NaYF4 in R-3m, (11-20)-oriented surface, film 5.9 angstroms in thickness / PBEsol / ionization potential 8.02 eV
BiSbTe3 in R3m, atomically thin sheet, 3 layers thick / PBEsol+D3(BJ) / ionization potential 4.82 eV
W3S5Te in Cm, sheet, 1 layer / HSE06@PBE (remark: doubtful) / ionization potential 5.26 eV
BN in P-6m2, atomically thin sheet, 4 layers thick / rSCAN (remark: doubtful) / ionization potential 6.14 eV
ordered In0.5Al0.5N in Pmc21, (010)-oriented surface, film 11.6 angstroms in thickness / PBE / ionization potential 5.07 eV
BiSbSe3 in Pnma, (100)-oriented surface, film 5.8 angstroms in thickness / r²SCAN / ionization potential 5.61 eV
Al2CS in R3m, (11-20)-oriented surface, film 3.5 angstroms in thickness / r2SCAN+D3(BJ) / ionization potential 5.02 eV
Ge3Sb6Se2STe9, atomically thin sheet / PBE (remark: doubtful) / ionization potential 4.90 eV
BaCdSbF in P4/nmm, (100)-oriented surface, film 9.3 angstroms in thickness / PBE+D3(BJ) / ionization potential 3.15 eV
rhombohedral Sb2Se3, atomically thin sheet, 1-layer-thick film / PBE+D3(BJ) / ionization potential 5.39 eV [experiment: Sb2Se3 (orthorhombic, Pbnm setting, Pnma): ionisation energy 5.13 eV ((100) face, XPS valence band edge and secondary electron cut-off)]
ordered Sb2S1.5Te1.5, atomically thin sheet / r²SCAN (remark: doubtful) / ionization potential 5.17 eV
In2AlSb3 in I-4m2, (100)-oriented surface, film 9.1 angstroms in thickness / PBEsol / ionization potential 4.65 eV
wurtzite MgTe, (10-10)-oriented surface, film 11.9 angstroms in thickness / r²SCAN / ionization potential 6.07 eV
rutile GeO2, (110)-oriented surface, film 15.7 angstroms in thickness / revPBE+D3(BJ) / ionization potential 7.63 eV
B3Sb2As in Imm2, (100)-oriented surface, film 7.2 angstroms in thickness / optB86b-vdW / ionization potential 5.09 eV
ordered Ge0.25Si0.75 in R3m, (11-20)-oriented surface, 3.9 Å slab, dangling bonds saturated with H / PBE0@PBE / ionization potential 5.81 eV